First-principles data

[r2SCAN+rVV10] o-Zr₃N₄, spin-paired calculation: average volume per atom = 12 A^3/atom [measured: Zr3N4 (I-43d): volume 10.94 Å³/atom (diffraction)]
[DFT-r2SCAN] V₃B₄ (001) (Immm): surface energy per unit area = 3.8 J/m2
[r2SCAN+U] Ti₂WO₆ (P3̄1m): modulus of rigidity (G) = 117 GPa, E = 301 GPa
[DFT-HSE06] AcSiSe3 (P21/c): calculated smallest valence-to-conduction band separation at the same k-point = 3.42 eV
[Meep, on r2SCAN] La₃TiO (Pm3̄m): WGP extinction ratio at λ = 193 nm = 8.3 dB, TM transmittance of the wire grid at 193 nm = 21 %
[G0W0@r2SCAN, with spin-orbit coupling where it matters, at 300 K] Zn₂Si₂As₃P (C2): G0W0 electron density-of-states effective mass = 0.66 m0
[DD-r2SCANH with spin-orbit coupling] wurtzite GaN (P63mc): smallest vertical gap relative to the band gap E_g, both from DD-r2SCANH = 0.00 eV
[DFT-r2SCAN] Ti₆ON₅ (C2/m): ρ(300 K) for 8 nm × 8 nm wire from r2SCAN = 40.3 μΩ-cm
[r2SCANh] Th₂Se₅ (Pbcn): average volume per atom = 25 A^3/atom [measured: volume 24.07 Å³/atom (diffraction)]
[r2SCAN+rVV10] SrPd6Sn4 (P-6m2), (10-12) surface: surface energy per unit area = 1.3 J/m2
[DFT-HSE06] NaCl-type BaPo: calculated electronic band gap = 2.1 eV
[DFT-r2SCAN] Mg2InPN4 (Pmn21): ΔE_f = -0.9 eV/atom